First-principles data

Crystal & Space group & Case & Theory & Remark & Result & experiment \\
\hline
Ga2 Te4 Zn3 & Pmm2, #25 & - & r2SCAN+rVV10 & - & calculated density 5.54 g/cm³; energy above the convex hull of competing phases 38 meV per atom; cohesive energy of the solid 2.76 eV per atom & - \\
Be2 C4 Hf3 & C2/c, #15 & - & r²SCAN & - & calculated density 10.07 g/cm³; energy above the convex hull of competing phases 382 meV per atom; cohesive energy of the solid 6.81 eV per atom; density of states at the Fermi level 0.01 per eV per atom & - \\
Au2 Ba1 Se4 Si1 & I222, #23 & - & DD-r2SCANH with spin-orbit coupling & - & calculated VBM–CBM gap 1.62 eV & - \\
zircon (ZrSiO4) & - & - & GGA-PBEsol & - & G-modulus 101 GPa; modulus of elasticity 264 GPa & shear modulus 109.3 GPa (single crystal, 295 K, Voigt-Reuss-Hill average of measured adiabatic elastic constants), Young's modulus 226 GPa (zircon, ceramic, 293 K, sintered thin rods) \\
TbGa3 & P63/mmc & - & r²SCAN & 4f moments left out & net spin moment 0.00 μB/atom & - \\
Os1 Sn2 & Cmce, #64 & - & r2SCANh & - & V/N 20.6 Å^3/atom & - \\
monoclinic GaAlO3 & - & - & HSE & - & calculated smallest direct band-gap energy Eg,dir 5.20 eV; bandgap calculated with spin–orbit coupling (SOC) 5.14 eV & GaAlO3 (alloy, R-3c): band gap 6.45 eV (film, XPS energy-loss onset) \\
As2 Br2 Mg1 & R-3m, #166 & (01-18) slab & r2SCAN+rVV10 & - & γ_surf 0.49 J/m² & - \\